Computed values

formula  space group  lab value  theory  remark  result
In$_{5}$S$_{5}$Br  Pmn2$_{1}$, no. 31  -  HSE  -  ε$_{∞}$ 7.06; refr. index 2.66; birefringence Δn 0.083; sub-bandgap reflectance 0.205; electronic part of the polarisability (α$_{el}$) 43.7 Å³ per formula unit
La6RhO12  R-3  -  HSE  -  ε$_{∞}$ 5.35; refr. index 2.31; birefringence Δn 0.107; sub-bandgap reflectance 0.157; electronic part of the polarisability (α$_{el}$) 42.9 Å³ per formula unit
KNbF6  P42/mcm  -  r²SCAN  has imaginary modes  ε$_{∞}$ 2.05; lattice contribution to the permittivity ε$_{latt}$ 5.78; refr. index 1.43; birefringence Δn 0.008; sub-bandgap reflectance 0.032; electronic part of the polarisability (α$_{el}$) 8.31 Å³ per formula unit
spinel Y$_{2}$CdSe$_{4}$  -  -  HSE  -  ε$_{∞}$ 6.09; refr. index 2.47; birefringence Δn 0.000; sub-bandgap reflectance 0.179; electronic part of the polarisability (α$_{el}$) 29.9 Å³ per formula unit
SiSe$_{2}$  P2$_{1}$/c, no. 14  -  HSE  -  ε$_{∞}$ 4.96; refr. index 2.23; birefringence Δn 0.175; sub-bandgap reflectance 0.145; electronic part of the polarisability (α$_{el}$) 11.0 Å³ per formula unit
yttrium bismuth chromium oxide (YBi$_{3}$Cr$_{4}$O$_{12}$)  Pm, no. 6  -  HSE  -  ε$_{∞}$ 5.94; refr. index 2.44; birefringence Δn 0.023; sub-bandgap reflectance 0.175; electronic part of the polarisability (α$_{el}$) 34.2 Å³ per formula unit
barium nickel tin oxide (BaNi$_{2}$Sn$_{2}$O$_{7}$)  I4/mmm, no. 139  -  r2SCAN+U and HSE06  -  ε$_{∞}$ 4.22; lattice contribution to the permittivity ε$_{latt}$ 10.6; refr. index 2.06; birefringence Δn 0.011; sub-bandgap reflectance 0.119; electronic part of the polarisability (α$_{el}$) 18.1 Å³ per formula unit
sodium titanium oxide (Na$_{2}$Ti$_{4}$O$_{9}$)  C2/m, no. 12  -  HSE  -  ε$_{∞}$ 3.87; refr. index 1.97; birefringence Δn 0.245; sub-bandgap reflectance 0.106; electronic part of the polarisability (α$_{el}$) 21.5 Å³ per formula unit
cubic BAs  -  refractive index 3.04 (at 908 nm, Fabry-Perot interference)  HSE  -  ε$_{∞}$ 8.93; refr. index 2.99; birefringence Δn 0.000; sub-bandgap reflectance 0.249; electronic part of the polarisability (α$_{el}$) 4.74 Å³ per formula unit
lanthanum titanium oxide (LaTi$_{3}$O$_{7}$)  P2$_{1}$/m, no. 11  -  r2SCAN+U and HSE06  -  ε$_{∞}$ 6.02; lattice contribution to the permittivity ε$_{latt}$ 30.0; refr. index 2.45; birefringence Δn 0.350; sub-bandgap reflectance 0.177; electronic part of the polarisability (α$_{el}$) 19.7 Å³ per formula unit
YCu2O4  C2/c  -  PBEsol+U  -  ε$_{∞}$ 8.91; lattice contribution to the permittivity ε$_{latt}$ 6.06; refr. index 2.98; birefringence Δn 0.888; sub-bandgap reflectance 0.248; electronic part of the polarisability (α$_{el}$) 13.1 Å³ per formula unit
Y$_{2}$Ti$_{2}$O$_{5}$Se$_{2}$  I4/mmm, no. 139  -  HSE  -  ε$_{∞}$ 6.22; refr. index 2.49; birefringence Δn 0.080; sub-bandgap reflectance 0.183; electronic part of the polarisability (α$_{el}$) 26.4 Å³ per formula unit
Cu2Co(AsO4)2  P-1  -  HSE  -  ε$_{∞}$ 3.57; refr. index 1.89; birefringence Δn 0.144; sub-bandgap reflectance 0.095; electronic part of the polarisability (α$_{el}$) 17.0 Å³ per formula unit
magnesium tantalum oxide (Mg$_{3}$Ta$_{2}$O$_{8}$)  C2/c, no. 15  -  HSE  -  ε$_{∞}$ 3.30; refr. index 1.82; birefringence Δn 0.082; sub-bandgap reflectance 0.084; electronic part of the polarisability (α$_{el}$) 16.6 Å³ per formula unit
Gd3NbO7  P-1  -  r2SCAN and PBEsol  -  ε$_{∞}$ 5.22; lattice contribution to the permittivity ε$_{latt}$ 37.1; refr. index 2.28; birefringence Δn 0.077; sub-bandgap reflectance 0.153; electronic part of the polarisability (α$_{el}$) 21.1 Å³ per formula unit
TeSe$_{3}$O  P1, no. 1  -  HSE  -  ε$_{∞}$ 7.94; refr. index 2.82; birefringence Δn 0.597; sub-bandgap reflectance 0.227; electronic part of the polarisability (α$_{el}$) 21.3 Å³ per formula unit
lithium niobium oxide (Li$_{2}$Nb$_{4}$O$_{11}$)  C2/m, no. 12  -  HSE  -  ε$_{∞}$ 3.71; refr. index 1.93; birefringence Δn 0.172; sub-bandgap reflectance 0.100; electronic part of the polarisability (α$_{el}$) 25.2 Å³ per formula unit
tetragonal LiYbF$_{4}$  -  -  r2SCAN and HSE06  -  ε$_{∞}$ 2.22; lattice contribution to the permittivity ε$_{latt}$ 5.41; refr. index 1.49; birefringence Δn 0.029; sub-bandgap reflectance 0.039; electronic part of the polarisability (α$_{el}$) 4.76 Å³ per formula unit
titanium vanadium oxide (TiVO$_{3}$)  R3c, no. 161  -  HSE  -  ε$_{∞}$ 9.47; refr. index 3.08; birefringence Δn 0.063; sub-bandgap reflectance 0.259; electronic part of the polarisability (α$_{el}$) 9.17 Å³ per formula unit
NaLaNiWO6  P21/m  -  r2SCAN+U and HSE06  has imaginary modes  ε$_{∞}$ 4.37; refr. index 2.09; birefringence Δn 0.073; sub-bandgap reflectance 0.125; electronic part of the polarisability (α$_{el}$) 15.1 Å³ per formula unit; highest polar LO phonon frequency 905 cm^-1
Tm$_{2}$Si$_{2}$O$_{7}$  C2/m, no. 12  -  r²SCAN  -  ε$_{∞}$ 3.04; lattice contribution to the permittivity ε$_{latt}$ 5.35; refr. index 1.74; birefringence Δn 0.058; sub-bandgap reflectance 0.074; electronic part of the polarisability (α$_{el}$) 13.4 Å³ per formula unit
thallium iodide (TlI$_{3}$)  Pnma, no. 62  -  HSE  -  ε$_{∞}$ 6.29; refr. index 2.51; birefringence Δn 0.726; sub-bandgap reflectance 0.185; electronic part of the polarisability (α$_{el}$) 24.0 Å³ per formula unit
lithium niobium oxide (LiNb$_{13}$O$_{33}$)  C2/m, no. 12  -  HSE  -  ε$_{∞}$ 4.51; refr. index 2.12; birefringence Δn 0.102; sub-bandgap reflectance 0.129; electronic part of the polarisability (α$_{el}$) 85.1 Å³ per formula unit
ZnSiP  C2/m, no. 12  -  HSE  -  ε$_{∞}$ 10.4; refr. index 3.22; birefringence Δn 0.243; sub-bandgap reflectance 0.277; electronic part of the polarisability (α$_{el}$) 10.4 Å³ per formula unit
barium palladium iridium oxide (BaPdIrO$_{6}$)  P312, no. 149  -  r2SCAN and HSE06  -  ε$_{∞}$ 6.49; lattice contribution to the permittivity ε$_{latt}$ 7.46; refr. index 2.55; birefringence Δn 0.862; sub-bandgap reflectance 0.190; electronic part of the polarisability (α$_{el}$) 21.1 Å³ per formula unit
potassium iron fluoride (K$_{4}$Fe$_{3}$F$_{12}$)  C2/m, no. 12  -  r2SCAN+U and HSE06  has imaginary modes  ε$_{∞}$ 2.26; refr. index 1.50; birefringence Δn 0.020; sub-bandgap reflectance 0.040; electronic part of the polarisability (α$_{el}$) 18.8 Å³ per formula unit; highest polar LO phonon frequency 588 cm^-1
cobalt vanadium oxide (CoVO$_{3}$)  P$\bar{1}$, no. 2  -  HSE  -  ε$_{∞}$ 5.74; refr. index 2.40; birefringence Δn 0.293; sub-bandgap reflectance 0.169; electronic part of the polarisability (α$_{el}$) 7.36 Å³ per formula unit
BaMnPF  P4/nmm  -  r2SCAN and HSE06  -  ε$_{∞}$ 5.86; lattice contribution to the permittivity ε$_{latt}$ 6.35; refr. index 2.42; birefringence Δn 0.529; sub-bandgap reflectance 0.173; electronic part of the polarisability (α$_{el}$) 12.2 Å³ per formula unit
lithium barium phosphide (LiBaP)  P6$_{3}$/mmc, no. 194  -  r2SCAN and r2SCAN+rVV10  -  ε$_{∞}$ 7.47; lattice contribution to the permittivity ε$_{latt}$ 15.9; refr. index 2.73; birefringence Δn 0.211; sub-bandgap reflectance 0.215; electronic part of the polarisability (α$_{el}$) 12.4 Å³ per formula unit
Ba$_{3}$Ir(CN)$_{3}$  P6$_{3}$/m, no. 176  -  r²SCAN  -  ε$_{∞}$ 5.61; lattice contribution to the permittivity ε$_{latt}$ 7.77; refr. index 2.37; birefringence Δn 0.189; sub-bandgap reflectance 0.165; electronic part of the polarisability (α$_{el}$) 31.2 Å³ per formula unit
ilmenite-type MnSnO3  R-3  -  HSE  -  ε$_{∞}$ 3.99; refr. index 2.00; birefringence Δn 0.069; sub-bandgap reflectance 0.111; electronic part of the polarisability (α$_{el}$) 7.21 Å³ per formula unit
CaAuO2  C2/m  -  HSE  -  ε$_{∞}$ 5.96; refr. index 2.44; birefringence Δn 0.580; sub-bandgap reflectance 0.175; electronic part of the polarisability (α$_{el}$) 8.36 Å³ per formula unit